Calculated properties

At the DFT (PBEsol) level, YIn2AlN4 (Pmm2, no. 25) shows a mh* (harmonic average over directions) of 1.789 m_0, an arithmetic mean of the Voigt and Reuss shear moduli of 47.96 GPa, an E_VRH of 128.7 GPa, a highest zone-center phonon frequency of the computed cell of 676.7 cm^-1, a Hill-averaged Poisson ratio of 0.342 and a longitudinal sound velocity vl (polycrystalline) of 5.894 km/s.
According to DFT (PBEsol), In2BiSbS6 (Pmn21, no. 31) has an enthalpy of formation of -0.48 eV/atom.
According to MS0, CaSrNF (R3m) has an enthalpy of formation of -1.89 eV/atom.
At the PET-OMat-S (machine-learned potential) level, Ga5N2P2As (R3m, no. 160) shows an elastic stiffness constant C44 of 44.79 GPa, a Hill-averaged Poisson ratio of 0.259, a calculated Vickers hardness (empirical relation) of 7.419 GPa, a longitudinal sound velocity vl (polycrystalline) of 5.580 km/s, an isotropic aggregate VS of 3.184 km/s and a θD from elastic constants of 405.1 K.
Measurements on In2Si2O7 (C2/m) find a volume of 11.89 Å³/atom (300 K, diffraction). According to r2SCAN meta-GGA, thortveitite-type In2Si2O7 has a volume of 12.0 Å³/atom.
According to optB88-vdW, SrCu3Zn2 (P6/mmm, no. 191) has a density of electronic states g(E) within roughly 0.2 eV on either side of the Fermi level of 0.339 states/eV per atom.
According to HSE06 hybrid DFT, NbMoN (P4/nmm, no. 129) has a density of electronic states g(E) within roughly 0.2 eV on either side of the Fermi level of 0.248 states/eV per atom.
At the r2SCAN meta-GGA level, LaNiP (I41md) shows a lowest Γ-point phonon frequency excluding acoustic modes (imaginary reported as negative) of 93.23 cm^-1.
At the DFT (PBEsol) level, YPdZnGa2 (I-4m2, no. 119) shows a density of electronic states g(E) within roughly 0.2 eV on either side of the Fermi level of 0.542 states/eV per atom, an arithmetic mean of the Voigt and Reuss shear moduli of 31.94 GPa, an E_VRH of 86.94 GPa, an elastic stiffness constant C11 of 123.6 GPa, an elastic stiffness constant C12 of 85.61 GPa and an elastic stiffness constant C13 of 94.16 GPa.
According to DFT-LDA, B3N2P (I-4m2, no. 119) has a calculated energy band gap of 1.30 eV.
At the HSE06 hybrid DFT level, Mg4ZnO5 (Immm) (at 6 GPa) shows a calculated energy band gap of 5.42 eV.
According to DFT (PBEsol), Sc3S2 (R-3m, no. 166) (under uniaxial strain of +2.4% in the [0001] direction, other dimensions fixed) has a density of electronic states g(E) within roughly 0.2 eV on either side of the Fermi level of 0.967 states/eV per atom, a direction-averaged Drude plasma frequency of 2.382 eV, an ωp (basal plane) of 2.170 eV, an intraband plasma energy for polarisation parallel to the c axis of 2.759 eV, a (ρλ)_avg over directions of 19.66 10⁻¹⁶ Ω m² and an in-plane ρλ product of 22.06 10⁻¹⁶ Ω m².
According to AM05, PtPd (P-6m2, no. 187) has an enthalpy of formation of 0.01 eV/atom.
At the r2SCAN+rVV10 level, Nb5VMo2 (C2) (-4.5% uniaxial strain along [100], other dimensions held) shows a density of electronic states g(E) within roughly 0.2 eV on either side of the Fermi level of 0.883 states/eV per atom.
At the DFT-LDA level, GeSi9 (I-4, no. 82) shows an enthalpy of formation of 0.00 eV/atom.
According to SevenNet-0 (machine-learned potential), RhCu2Ga (P4/mmm, no. 123) (under uniaxial strain of +3% in the [110] direction) has a total energy per atom referenced to zero strain of 4.354 meV/atom and a longitudinal stress in uniaxial tension (+) or compression (−) of 3.362 GPa.
At the DFT (PBEsol) level, Na2PbCdCl6 (R3, no. 146) (under uniaxial strain of +0.5% in the [1-100] direction) (remark: without LO-TO splitting) shows a top zone-centre optical mode of 245 cm^-1.
According to r2SCAN meta-GGA, La2W4SiGe3C2 (I4mm) (-0.8% uniaxial strain along [110]) has a lowest Γ-point phonon frequency excluding acoustic modes (imaginary reported as negative) of 68.80 cm^-1.
According to DFT (PBEsol), Ba4As2HBr (R-3m, no. 166) has a B0 of 20 GPa.
According to r2SCAN meta-GGA, NbCoPb (F-43m, no. 216) has a mh* (harmonic average over directions) of 1.263 m_0.
In the lab, CdGa2Se4 (I-4) shows a volume of 25.28 Å³/atom (diffraction). At the DFT (PBEsol) level, CdGa2Se4 (P-42m, no. 111) shows a volume of 25.3 Å³/atom.
According to DSH, AgBO2 (I-42d, no. 122) has a calculated energy band gap of 4.08 eV.
According to r2SCAN meta-GGA, PtRh (P-6m2, no. 187) has an in-plane ρλ product of 4.190 10⁻¹⁶ Ω m² and a ρ0λ along c of 3.697 10⁻¹⁶ Ω m².
At the DFT-LDA level, CaLaSe2 (R-3m) shows a calculated energy band gap of 0.00 eV.